Formula, Space group, Case, Functional, Remark, Result, expt.
NiRhMo2, "Pmmm, orthorhombic", -, r²SCAN+rVV10, -, atomic volume 14 Å³/atom, -
HgTl2Se2, "P21/c, monoclinic", "neutral Se_Hg, 30-atom host supercell, chemical potentials taken from the elemental phases", DFT-LDA, doubtful: it includes the strain energy of another functional's geometry, E_f 1.2 eV, -
Fe3Co4NiB4, Cmm2, "neutral Fe-on-Co antisite (next to 4 B, 3 Co, 5 Fe and 3 Ni), 36-atom cell", r²SCAN, -, average displacement of first-nearest-neighbor atoms away from the defect site 0.008 Å; maximum displacement of a host atom from its unrelaxed position 0.044 Å, -
FeTiBa2O6, "Fm-3m, cubic", "vanadium-for-Ti substitution, 1 out of 4", r²SCAN+rVV10, -, density of states within about 0.4 eV of the Fermi energy 0.151 states/eV per atom; degree of spin polarisation around EF 86.62 %; total magnetic moment per cell 17 μB; largest on-site spin moment 3.703 μB, -
Hf2Ta3VC6, C2/m, "(100) surface, 14.1 Å film", HSE12s, -, density of states within about 0.2 eV of the Fermi energy 0.266 states/eV per atom, -
Ti4HfC2N3, "C2/m, monoclinic", "neutral V_N (next to 2 Hf and 4 Ti), 30-atom host supercell, chemical potentials taken from the elemental phases", PET-OMat-S (machine-learned potential), -, E_f 2.8 eV, -
wolframite-type TaScO4, "P2/c, monoclinic", "(110) surface, slab thickness = 11.0 Å", TASK, -, calculated smallest direct gap 4.506 eV, -
scheelite-type ReNaO4, -, -, AM05, -, calculated Eg 3.7 eV, -
SnCuTi2, "P4/mmm, tetragonal", "neutral V_Sn, 32-site supercell", HSE, -, density of states within about 0.4 eV of the Fermi energy 0.763 states/eV per atom, -
TaPd2, Immm, "Cu substituting for Pd, 1 in 18", r²SCAN, -, ΔE_sub 0.7 eV, -
VBaS3, "C2221, orthorhombic", "(110) surface, slab thickness = 17.2 Å", r²SCAN, -, CBM depth below vacuum 3.3 eV, -
MoZrPdSe6, "Cm, monoclinic", "neutral V_Se (site 5 of 6), 27-atom host supercell, chemical potentials taken from the elemental phases", r²SCAN, doubtful: it includes the strain energy of another functional's geometry, E_f 1.8 eV, -
NiInGe, "F-43m, cubic", "neutral Ge_In, 24-site supercell", optB86b-vdW, -, density of states within about 0.4 eV of the Fermi energy 0.384 states/eV per atom, -
SnBa5S6, "C2/m, monoclinic", -, LAK, -, calculated widest DOS gap near the Fermi level EF 2.267 eV; calculated occupied-unoccupied gap 2.267 eV, -
CdAg2SiS3Se, "Cm, monoclinic", "(010) surface, slab thickness = 3.9 Å", MS0, -, CBM depth below vacuum 3.4 eV, -
Bi2Sr3Se6, "R-3m, rhombohedral", "As_Bi, 1 out of 6", r²SCAN+D3(BJ), -, unit-cell parameter a 4.276 Å; unit-cell edge length c 61.40 Å; average distance from the dopant site to its 6 nearest neighbors 2.898 Å; relative change in mean atomic volume -0.942 %, -
VNi2Te3, P21/m, "sheet, 1 layer", r²SCAN+D3(BJ), -, E_vac − EF 4.7 eV, -
MgCdZn2O4, P2/m, -, HSE, -, calculated widest DOS gap near the Fermi level EF 2.269 eV; calculated occupied-unoccupied gap 2.269 eV, -
CdBaOPo, "P63mc, hexagonal", "(11-20) surface, slab thickness = 6.7 Å", GGA-PBEsol, -, surface energy per unit area 0.4 J m⁻², -
Zn3Cd2S4Se, P1, -, GGA-PBEsol, -, formation energy per atom -0.7 eV per atom, -
hexagonal WSi2, "P6222, hexagonal", "Au_Si, 1 out of 18", DFT-LDA, doubtful: it includes the strain energy of another functional's geometry, ΔE_sub 1.3 eV, -
Zr2TaSiC4, P3m1, -, GGA-PBEsol, -, formation energy per atom 0.0 eV per atom, -
HgMnTe2, "R-3m, rhombohedral", "(11-20) surface, slab thickness = 7.6 Å", HSEsol, -, net magnetic moment μ 1.0 μ_B/atom, -
HfLaGe3, "P63/mmc, hexagonal", -, DFT-LDA, -, density of states within about 0.4 eV of the Fermi energy 0.271 states/eV per atom, -
Cu2SiS2Se, "Imm2, orthorhombic", "(010) surface, slab thickness = 5.5 Å", HSE, -, CBM depth below vacuum 3.8 eV, -
In3Pt12Mn, "P4/mmm, tetragonal", "neutral V_In (site 1 of 2), 32-atom host supercell, chemical potentials taken from the elemental phases", r²SCAN, doubtful: it includes the strain energy of another functional's geometry, E_f 2.6 eV, -
TaGaO4, "Pna21, orthorhombic", "(100) surface, slab thickness = 8.4 Å", HSE12, -, calculated Eg 4.7 eV, "bulk TaGaO4 (P2/c): band gap 4.61 eV (powder, diffuse reflectance)"
Sn3V2Se10, "C2/m, monoclinic", "two-dimensional (2D) nanosheet, 1 layer thick", PET-OMat-S (machine-learned potential), doubtful: it includes the strain energy of another functional's geometry, formation energy per atom -0.4 eV per atom, -
Pt2YCa, "P4/mmm, tetragonal", "(110) surface, slab thickness = 9.8 Å", MS-PBEl, -, E_vac − EF 3.0 eV, -
Ga2V3, "P4/mbm, tetragonal", "(100) surface, slab thickness = 13.0 Å", GGA-PBEsol, -, calculated Eg 0.0 eV, -
chalcopyrite ZnGeSb2, -, -, GGA-PBEsol, -, formation energy per atom 0.0 eV per atom, -
GaZn2Hf2, "P4/mbm, tetragonal", "(100) surface, slab thickness = 12.8 Å", OFR2, -, calculated Eg 0.0 eV, -